DFT results

According to PET-MAD-S 1.6 (machine-learned potential), Li₂In₃Sn₂Pb (Pmmm) has an E_f of -0.15 eV per atom.
According to DFT (PBEsol), beta-Si3N4 (P63/m) (started as P63/m) has a cell volume per atom of 10.6 Å³/atom. When it is measured, the volume is 10.39 Å³/atom (150 K, diffraction).
According to HSE06 hybrid DFT, SnGe₂Te₃ (Immm) has a calculated VBM–CBM gap of 0.18 eV.
At the DFT (PBEsol) level, Mg₄CdZnO₆ (P2/m) shows a cell volume per atom of 10.1 Å³/atom.
At the DFT-LDA level, ZrPtS₄ (P2/m) ((100) plane strained biaxially by +1.5%) shows a calculated E_g (direct) of 0.778 eV.
At the LAK level, GaVO₄ (gallium vanadate) (Cmmm) (lattice parameters set to AlVO₄ values) shows an average electron effective mass of 0.88 m_e.
According to DFT (PBE), RbBa₄Sb₃O (I4/mcm) (ε_biax = +2% in the (001) plane, all other strains zero) has an E_strained − E_unstrained of 4.741 meV atom⁻¹ and a mean biaxial stress (tension positive) of 1.011 GPa.
At the rev-vdW-DF2 level, SiGe5 (I-4m2) shows a cell volume per atom of 22.8 Å³/atom.
At the PET-OMat-S (machine-learned potential) level, RuTe₂ (ruthenium ditelluride) (Pa-3) ((001) plane strained biaxially by +3%) shows an E_strained − E_unstrained of 30.51 meV atom⁻¹ and a mean biaxial stress (tension positive) of 6.829 GPa.
According to HSE06@PBE, Ba₂S₃ (I4₁md) (+4.5% uniaxial strain parallel to [001]) has a calculated E_g (direct) of 2.587 eV.
At the PBE+U level, LiMnRhF6 (P42nm) shows a magnetization M of 0.56 μB/atom.
At the DFT (PBEsol) level, Nb₃Mo₃Co₇ (R3m) (under uniaxial strain of +2% in the [0001] direction, other dimensions fixed) shows a calculated VBM–CBM gap of 0.00 eV.